Q: What does HSE06 give for tetragonal Co8Ca3NaKGe8 [I4mm]?
A: The computed E_gap is 0.0 eV.

Q: What does DD-RSH-CAM with spin-orbit coupling give for N-Nb2O5 [C2/m]?
A: The computed E_gap is 3.8 eV.
When Nb2O5 (orthorhombic, Pbam) is measured, the band gap is 3.5 eV.

Task: estimate the HSE06 result for triclinic V4Mg3Li5RbSi16O48 [P-1].
Answer: computed E_gap 4.1 eV

Task: estimate the r2SCAN result for SnAs2O6 [P-31m].
Answer: computed E_gap 2.0 eV

Q: What does r2SCAN give for Mg11As4Se5 [I-4m2]?
A: The computed E_gap is 2.0 eV.

Q: What does HSE06 give for Ga-jadeite (GaNaSi2O6)?
A: The computed E_gap is 6.5 eV.

Task: estimate the HSE06 result for cubic InSc3O6 [Ia-3].
Answer: computed E_gap 4.7 eV

Q: What does HSE06 give for orthorhombic AlGaMo [Amm2]?
A: The computed E_gap is 0.0 eV.

Q: What does HSE06 give for YMoS3 [P-31m]?
A: The computed E_gap is 2.1 eV.

Q: What does HSE06 give for cubic PtSrTe [P213]?
A: The computed E_gap is 0.4 eV.

Q: What does HSE06 give for tetragonal MoAu2O4 [P42/mcm]?
A: The computed E_gap is 0.8 eV.

Task: estimate the DD-r2SCANH result for hexagonal Al3MgC2N [P63/mmc].
Answer: computed E_gap 3.5 eV

Task: estimate the GW (G₀W₀@r2SCAN) result for SrNdGaO4 [Aem2] (start: r²SCAN) (remark: 4f levels left out).
Answer: computed E_gap 5.8 eV

Task: estimate the HSE06 result for Mg3CdS4 [Pmn21].
Answer: computed E_gap 3.9 eV

Task: estimate the HSE06 result for monoclinic GaCsSe3 [P21/c].
Answer: computed E_gap 2.7 eV
As measured, it has an optical gap of 2.17 eV (at an unstated temperature, by diffuse reflectance, on a powder).

Q: What does r2SCAN+rVV10 give for trigonal Hf4Se7S [P3m1]?
A: The computed E_gap is 0.8 eV.

Task: estimate the r2SCAN+rVV10 result for triclinic Bi6As10O23 [P1].
Answer: computed E_gap 2.4 eV

Task: estimate the B3LYP result for triclinic SnCu12Si5O18 [P1].
Answer: computed E_gap 2.1 eV

Task: estimate the r2SCANh result for Mn13Ge2I24 [P-3].
Answer: computed E_gap 2.0 eV

Q: What does HSE06 give for GdHg8Zn7PSe8S7 [R3m]?
A: The computed E_gap is 0.7 eV.

Q: What does r2SCAN give for triclinic V15IrIn15AsO64 [P1]?
A: The computed E_gap is 0.8 eV.

Q: What does HSE06 give for tetragonal ZnCaGe2N4 [I-4]?
A: The computed E_gap is 3.0 eV.

Q: What does HSE06 give for BeGeO3 [R-3c]?
A: The computed E_gap is 5.2 eV.

Task: estimate the HSE06 result for orthorhombic PtK2Sb2 [Cmmm].
Answer: computed E_gap 0.0 eV

Q: What does DD-r2SCANH with spin-orbit coupling give for trigonal Cd6Te5S [P31m]?
A: The computed E_gap is 1.6 eV.

Q: What does DD-r2SCANH with spin-orbit coupling give for monoclinic WGaLiTeO8 [P2]?
A: The computed E_gap is 5.5 eV.

Task: estimate the HSE06 result for orthorhombic TiBiNaO4 [Pbcm].
Answer: computed E_gap 3.5 eV

Q: What does HSE06 give for cubic Si9P4S12 [P-43m] (spin-paired calculation)?
A: The computed E_gap is 4.0 eV.

Q: What does HSE06 give for Sr2SnO4 [Pbam]?
A: The computed E_gap is 4.2 eV.
In the lab, Sr2SnO4 (Cmce) shows an optical gap of 4.6 eV (roughly, at an unstated temperature, by optical absorption).

Q: What does r2SCAN give for tetragonal Re4VB3 [I4/mcm]?
A: The computed E_gap is 0.0 eV.

Q: What does HSE06 give for monoclinic LiGeTaO5 [P21/c]?
A: The computed E_gap is 5.6 eV.

Q: What does HSE06 give for orthorhombic TiBa2O4 [Pnma]?
A: The computed E_gap is 5.7 eV.